DFT results

According to PBEsol, Rb2K3NaO2Te (Pmm2) (remark: doubtful) has a harmonic average of the effective mass of holes over crystal directions of 1.971 m0. According to HSE06, B2 CoGa (+2.25% shear deformation between [001] and [110]) has a theoretical VBM–CBM gap of 0.00 eV. According to HSE06, Sc3BiSeTe5 (Cm) ((100)-plane biaxial strain: -1%) has a theoretical VBM–CBM gap of 1.25 eV. At the PBEsol level, CaSb2SnO6 (R3) shows a C33 of 40.59 GPa, a C44 of 21.05 GPa, a ν (Hill average) of 0.216, an aggregate compressional wave velocity V_P of 3.686 km s⁻¹, an aggregate shear-wave velocity V_S of 2.218 km s⁻¹ and a Debye temperature Θ_D from the average sound velocity of 291.7 K. According to LDA, Ge7C (Cm) has a heat of formation of 0.28 eV atom⁻¹. According to rVV10, ZrTiSe4 (P2/m) (remark: without LO-TO splitting) has a highest phonon wavenumber at q = 0 (without LO–TO splitting) of 264 1/cm. According to r2SCAN, Ce3Tl3Se2STe3 (Cm) (remark: doubtful: the cell isn't fully relaxed) has a theoretical VBM–CBM gap of 0.80 eV. At the PBEsol level, Sn2PbO6 (Cm) shows a heat of formation of -1.40 eV atom⁻¹. According to PBEsol, Al3N2As (Cm) has a heat of formation of -0.72 eV atom⁻¹. At the HSE06 level, ordered TaW0.5Mo0.5 (P4/mmm) shows a theoretical VBM–CBM gap of 0.00 eV. At the MS-PBEl level, A15 Ti3Ir shows a V/N of 15.6 Å³ per atom. As measured, it has a volume of 15.71 Å³/atom (diffraction). At the HSE06 level, BaKAuF6 (C2) (on the lattice of BaAgAuF6) (remark: doubtful: this method may have relaxed the cell to another structure than the given one) shows a theoretical VBM–CBM gap of 3.55 eV. According to HISS, MnGa4 (Im-3m) ((001)-plane biaxial strain: +1%) has a V/N of 18.5 Å³ per atom. According to PBEsol, Cs2SiS3 (C2/m) has an orientationally averaged electronic relative permittivity ε_r,∞ of 3.628 and an orientationally averaged refractive index in the long-wavelength limit of 1.905. At the PBEsol level, orthorhombic platinum monogermanide (+1.5% (100) biaxial strain, out-of-plane dimension fixed) shows a min. optical phonon freq. at Γ (imag. as negative) of 39.78 1/cm. According to PBEsol, CaF2-type nickel disilicide ((110)-plane biaxial strain: -2.25%) has a bulk resistivity at room temperature of 10.8 micro-ohm cm. Measurements on unstrained NiSi2 (Fm-3m) find a resistivity of 50 μΩ cm (approximate).